HfSi2O6 in C222 was studied in HSE06@PBE, where its computed VBM–CBM gap equals 6.70 eV.

Cd2In3GaO8 in R-3m (+0.8% biaxial strain in the (0001) plane) was studied in GGA-PBE, where its V/N equals 13.9 Å³/atom.

rhombohedral GaB4N3P2 in R3m, #160 (+3% biaxial strain in the (0001) plane) was studied in GGA-PBEsol, where its computed VBM–CBM gap equals 0.58 eV.

Within GGA-PBEsol, cubic PbGe in F-43m, #216 (remark: without LO-TO splitting) is found to have a maximum zone-center phonon frequency (no LO-TO splitting) of 173 cm⁻¹.

Within LDA, hexagonal ordered In0.5Ga0.5Te in P-6m2, #187 is found to have a wavenumber of the lowest-lying optical phonon at the Brillouin zone centre (negative if imaginary) of 13.26 cm⁻¹.

AlBN2 in P3m1 (at 16 GPa) was studied in AM05, where its direction-averaged hole mass mh (harmonic mean) equals 0.907 m_e.

orthorhombic YSc2N3 in Cmcm, #63 (-2.25% uniaxial strain along [010], other dimensions held) was studied in HSE, where its computed VBM–CBM gap equals 1.52 eV.

δ-Ni2Al3 in P-3m1, #164 was studied in GGA-PBE, where its density ρ equals 4.746 g/cm^3, its mean nearest-neighbor separation equals 2.447 angstrom, its lattice parameter along the a axis equals 4.035 angstrom, its c-axis length equals 4.923 angstrom and its mean first-shell distance at the Al site equals 2.629 angstrom. In the lab, Ni2Al3 (P-3m1) shows a density of 4.76 g/cm³ (hexagonal) and a = 4.036, c = 4.901 Å (hexagonal).

Within CHGNet 0.3.0 (machine-learned potential), fluorite CdF2 in Fm-3m is found to have a V/N of 13.8 Å³/atom. In the lab, it shows a volume of 13.03 Å³/atom (diffraction).

Within GGA-PBEsol, La2CrO4 in I4/mmm is found to have a density of states N(E) averaged over approximately EF ± 0.2 eV of 0.340 states/eV per atom, a spin polarization near EF of -63.59 % and a maximum local spin moment of 2.075 μB.

Within GGA-PBEsol, an ultrathin sheet of HfSTe (+2.4% biaxial strain in its plane) is found to have an ionisation energy of 4.68 eV.

monoclinic Na2H3CO4F in P2_1/m, #11 (+1% biaxial strain in the (010) plane) was studied in PBE+D3(BJ) (remark: doubtful), where its direction-averaged hole mass mh (harmonic mean) equals 5.989 m_e.

tetragonal ordered Si0.5Sn0.5O2 in P-4m2, #115 was studied in GGA-PBEsol, where its εs equals 31.7.

Within MACE-MPA-0 (machine-learned potential), HfZr2S6 in P-3m1 is found to have a formation enthalpy of -1.34 eV/atom.

Within MACE-MPA-0 (machine-learned potential), monoclinic Zr4Cr3N7 in C2/m, #12 is found to have a V/N of 10.7 Å³/atom.

ScB5As6 in Amm2 was studied in LDA, where its formation enthalpy equals 0.46 eV/atom.

Within LDA, Mo4Se5S3 in Cm is found to have a direction-averaged hole mass mh (harmonic mean) of 0.895 m_e.

Within HSE06@PBE, rhombohedral cesium hexafluorobismuthate (CsBiF6) in R-3, #148 (+5.4% shear strain between [1-100] and [0001]) (remark: doubtful: the cell may not be fully relaxed) is found to have a computed Eg (direct) of 5.043 eV.

Within PBE+D3(BJ), NaInBr4 in P3m1 (-1.5% uniaxial strain along [11-20]) is found to have a strain-induced change in total energy of 0.400 meV per atom and a uniaxial stress (tension positive) of -0.317 GPa.

orthorhombic ordered Ge0.25Si0.75O2 in Cmmm, #65 was studied in GGA-PBE, where its electron effective mass equals 0.40 m_e.

Within PET-OMat-S (machine-learned potential), trigonal ordered TiS0.5Se1.5 in P3m1, #156 (remark: doubtful: it includes the strain energy of another functional's geometry) is found to have a formation enthalpy of -1.01 eV/atom.

tetragonal Ge3SnTi2O9 in P4/mmm, #123 was studied in GGA-PBE, where its direction-averaged hole mass mh (harmonic mean) equals 1.365 m_e.

monoclinic TaVH in Cm, #8 (+1.5% biaxial strain in the (001) plane) was studied in GGA-PBE, where its density of states N(E) averaged over approximately EF ± 0.2 eV equals 0.593 states/eV per atom and its average Fermi velocity equals 4.681 10⁵ m/s.

Within LDA, hexagonal ordered Hg0.5Zn0.5S in P6_3mc, #186 is found to have an electron effective mass of 0.07 m_e.